Computed values

compound	symmetry	system	functional	remark	volume [Å³ per atom]	measured
Ti3CuAl2	P2/m, no. 10	-	EAM (force field)	-	16	-
GeSi2N4	Pm, no. 6	-1% isotropic strain within the (100) plane	GFN1-xTB (tight binding)	-	12	-
ordered CuIn0.5Ga0.5O2	P-6m2, no. 187	uniaxial strain ε = +0.75% along [0001]	GGA-PBE	-	13	-
Mn2CrO4	C2/c	-	GGA-PBEsol	-	10	-
gamma-Si3N4	Fd-3m	-	PBE+D3	-	8	Si3N4 (P63/m): volume 10.39 Å³/atom (200 K, diffraction)
LuScTa2O8	P2	-	GGA-PBEsol	-	12	-
ordered PbS0.2Se0.4Te0.4	Imm2, no. 44	-	GGA-PBEsol	-	30	-
ordered Ge0.5Si0.5SSe	C2, no. 5	-	DFT-LDA	-	23	-
NiO	Fm-3m, no. 225	-	DFT-LDA	not the ground state; doubtful: the cell isn't fully relaxed	8	volume 9.08 Å³/atom (diffraction)
Na2Nb3S6Te	P-62m	-	PET-OMAD-S (machine-learned potential)	-	20	-
PtSi	Pmmn, no. 59	at a pressure of 8 GPa	PET-OMAD-S (machine-learned potential)	-	14	PtSi (Pnma) at ambient pressure: volume 14.79 Å³/atom (diffraction)
NaCuI2	R-3m	-	r²SCAN+rVV10	-	27	-
ordered Sn0.2Si0.3Ge0.5	Imm2, no. 44	uniaxial strain ε = +3% along [010]	vdW-DF-cx	-	25	-
CuInSSe	I212121, no. 24	-4.5% isotropic strain within the (001) plane	MACE-MPA-0 (machine-learned potential)	-	23	-
tetradymite-type Sb2SeTe2	-	-0.8% isotropic strain within the (0001) plane	PBE+D3(BJ)	-	29	unstrained Sb2SeTe2 (R-3m): volume 30.32 Å³/atom (302 K, diffraction)
MgZn2O3	Imm2, no. 44	uniaxial strain ε = -1% along [010]	GGA-PBE	-	12	-
NbP	P-6m2	-	r²SCAN	-	16	-
Co3Sn3Si	Cm, no. 8	-	r²SCAN	-	17	-
SiO2	C2/c, no. 15	uniaxial strain ε = -2.25% along [100]	GGA-PBEsol	-	15	unstrained SiO2 (P3221): volume 12.56 Å³/atom (298 K, diffraction)
ordered Hg0.25Cd0.75S0.75Se0.25	P3m1, no. 156	-	r²SCAN	-	26	-
HfWTi2Si4	Pm, no. 6	-	SevenNet-l3i5 (machine-learned potential)	-	15	-
Na2CrO4	Cmcm	-	PET-OMAD-S (machine-learned potential)	-	14	volume 13.84 Å³/atom (diffraction)
alpha-Ga2O3	R-3c, no. 167	uniaxial strain ε = +2.4% along [11-20]	GFN1-xTB (tight binding)	-	11	unstrained Ga2O3 (C2/m): volume 10.44 Å³/atom (273 K, diffraction)
AgAlMo2O8	P2, no. 3	-	GGA-PBE	-	11	-